Calculated properties

[DFT-PBE] rock salt europium sulfide (Fm-3m, no. 225), +1.6% axial strain along [111] at fixed cross-section: average nearest-neighbor distance = 2.933 angstrom, minimum first-shell distance around Eu = 2.933 angstrom, distance from europium to the furthest atom in its first coordination sphere = 2.933 angstrom
[DFT (LDA)] TaWCo6 (P-6m2): enthalpy of formation = -0.28 eV per atom
[DFT-PBE] Ga6Ir6Mg (P6/mmm, no. 191), at the lattice parameters of MgCo6Ga6: theoretical band-gap energy = 0.00 eV
[MACE-MPA-0 (machine-learned potential)] Hg4SSe3 (Cm, no. 8): min. optical phonon freq. at Γ (imag. as negative) = 19.25 1/cm
[WC] OPb2S (R-3m, no. 166): volume = 21.3 Å^3/atom
[DFT (LDA)] lithium metaarsenite (LiAsO2) (R-3m, no. 166): harmonic mean of the directional hole effective masses = 0.923 mₑ
[DFT-r2SCAN] L1₂-ordered AgPt3, biaxially strained by +1.5% in the (110) plane: density of states within about 0.2 eV of the Fermi energy = 0.871 states/eV per atom, energy relative to the unstrained structure = 6.950 meV atom⁻¹, average in-plane stress (tensile positive) = 4.737 GPa
[HSE06@PBE] Ge3SSe3Sn (Pm, no. 6): theoretical lowest direct bandgap = 1.392 eV
[DFT-PBE] tantalum nickel selenide (Ta2NiSe5), two-dimensional structure, biaxially strained in plane by +1.5%: density of states within about 0.2 eV of the Fermi energy = 0.200 states/eV per atom, energy relative to the unstrained structure = 3.438 meV atom⁻¹, avg. in-plane σ_2D (tension > 0) = 1.156 N/m
[DFT-PBEsol] Li2NiS4Ti (P2/m, no. 10), +2% uniaxial strain parallel to [001]: cell length a = 5.925 angstrom, cell parameter along the b axis = 3.351 angstrom, unit cell dimension c = 6.197 angstrom, density ρ = 3.367 g/cm^3, average nearest-neighbor distance = 2.361 angstrom, minimum first-shell distance around Li = 2.486 angstrom
[DFT-PBE] WCu (P4/mmm), -2% biaxial strain in the (001) plane: density of states within about 0.2 eV of the Fermi energy = 0.711 states/eV per atom, average Fermi velocity = 5.325 10⁵ m/s
[DFT-r2SCAN] STaTe (F-43m, no. 216): volume = 24.8 Å^3/atom
[PET-MAD-S 1.6 (machine-learned potential)] As2F12KRb (P-1, no. 2): volume = 14.4 Å^3/atom
[DFT-PBE] Ag3In (P-6m2, no. 187): volume = 19.5 Å^3/atom [measured: Ag3In (Pm-3m): volume = 17.79 Å³/atom (diffraction)]
[DFT-PBEsol] Co3Ru2W (P3m1, no. 156): theoretical band-gap energy = 0.00 eV
[rev-vdW-DF2] WMo3O12 (Pm), +4.5% biaxial strain in the (001) plane, other dimensions held: average nearest-neighbor distance = 1.790 angstrom, minimum first-shell distance around Mo = 1.683 angstrom, distance from molybdenum to the furthest atom in its first coordination sphere = 2.304 angstrom